Compound & Space group & System & Method & Remark & Result & experiment \\
\hline
RbAsF6 & R-3 & - & HSE06 hybrid DFT & - & calculated minimum direct energy gap 7.691 eV & - \\
Ti2NbW3Al10 & P4mm & - & DFT-LDA & - & heat of formation -0.24 eV per atom & - \\
wurtzite AlSb & - & -1.5% strain applied along the [0001] axis & r2SCAN+D3(BJ) & - & energy relative to the unstrained structure 2.475 meV per atom; uniaxial tensile stress (negative in compression) -1.710 GPa & - \\
MgCo6Si6 & P6/mmm & - & DFT (PBEsol) & - & heat of formation -0.57 eV per atom & - \\
InGa2PAs2 & Imm2 & -2% biaxial strain in the (001) plane & DFT (PBE) & - & me* 0.04 mₑ & - \\
Ge2Bi2STe4 & #8 & - & DFT (PBEsol) & doubtful: the gap is so narrow that the bands may be inverted & directionally averaged hole effective mass (harmonic mean) 0.153 mₑ & - \\
ordered Cd0.5Zn0.5Se0.5Te0.5 & #156 & - & Stillinger-Weber (force field) & without LO-TO splitting & ω_max(Γ) 298 cm^-1 & - \\
Ta2WMo2 & Fmmm & +0.8% uniaxial strain along [001] & DFT (PBEsol) & - & maximum distance from Mo to its first-shell neighbors 3.209 Å; average lateral strain -0.270 % & - \\
ordered Cd2Sb3I0.5Cl0.5 & #5 & - & HSE06 hybrid DFT & - & calculated minimum direct energy gap 1.820 eV & - \\
ordered WSe0.5Te1.5 & #156 & +1.2% strain applied along the [11-20] axis & GW (G₀W₀@PBE) & - & calculated electronic band gap 1.02 eV & - \\
Mg2YNbO6 & #9 & - & DFT (PBE) & - & crystal density 4.063 g/cc; ⟨dNN⟩ 1.975 Å; lattice constant a 11.54 Å; lattice parameter b 8.098 Å; unit-cell edge length c 6.137 Å; β (conventional cell) 111.6 degrees & - \\
C15 YIr2 & Fd-3m & -1% biaxial strain in the (001) plane & PET-MAD-S 1.6 (machine-learned potential) & - & cell volume per atom 17.8 Å3/atom & unstrained YIr2 (Fd-3m): volume = 17.58 Å³/atom (diffraction) \\
ordered Cd0.5Zn0.5S0.5Se0.5 & #156 & uniaxially strained by +3.6% along [0001], zero transverse strain & DFT (PBEsol) & - & me* 0.08 mₑ & - \\
MoSe2 & - & sheet & DFT (PBE) & - & directionally averaged hole effective mass (harmonic mean) 0.642 mₑ; average in-plane Young's modulus of the sheet 103.6 N/m & - \\
Zr2NiZnGe2 & #71 & (010) in-plane biaxial strain of -1.6% & DFT (PBEsol) & - & maximum distance from Ni to its first-shell neighbors 2.972 Å; strain perpendicular to the (010) plane 1.272 % & - \\
RuCo2NiSi8 & Pmmm & - & SCAN & - & calculated electronic band gap 0.00 eV & - \\
MoO3 & - & sheet, strained +1% along both in-plane axes & DFT (PBEsol) & - & ⟨dNN⟩ 1.763 Å; height difference Δz between the highest and lowest atoms 6.205 Å; distance from molybdenum to the closest atom in its first coordination shell 1.673 Å & - \\
NbIrAl2 & #119 & - & PET-OMat-S (machine-learned potential) & - & K0 171 GPa & - \\
ordered MoS1.5Se0.5 & #164 & strained +1.5% in shear between [1-100] and [11-20] & MACE-MPA-0+D3(BJ) (machine-learned potential) & - & energy relative to the unstrained structure 1.357 meV per atom; shear stress τ 1.578 GPa & - \\
Cs2SbCl6 & I41/amd & -4.5% biaxial strain in the (100) plane & DFT (PBEsol) & - & unit-cell edge length c 19.70 Å; crystal density 3.806 g/cc; ⟨dNN⟩ 2.725 Å; distance from cesium to the closest atom in its first coordination shell 3.467 Å; strain perpendicular to the (100) plane 4.024 % & unstrained Cs2SbCl6 (I41/amd): a = 10.465, c = 21.009 Å (powder neutron diffraction) \\
Mg3ZnO4 & P4/mmm & - & DFT (PBE) & - & cell volume per atom 9.8 Å3/atom & - \\
Sn2ZnO3 & #35 & - & PBE+D3(BJ) & - & heat of formation -1.21 eV per atom & - \\
Ta3Se8 & #148 & - & MACE-MPA-0 (machine-learned potential) & without LO-TO splitting & ω_max(Γ) 225 cm^-1 & - \\
ordered Hf0.25Zr0.75O2 & #111 & - & HSE06@PBE & - & calculated minimum direct energy gap 6.241 eV & - \\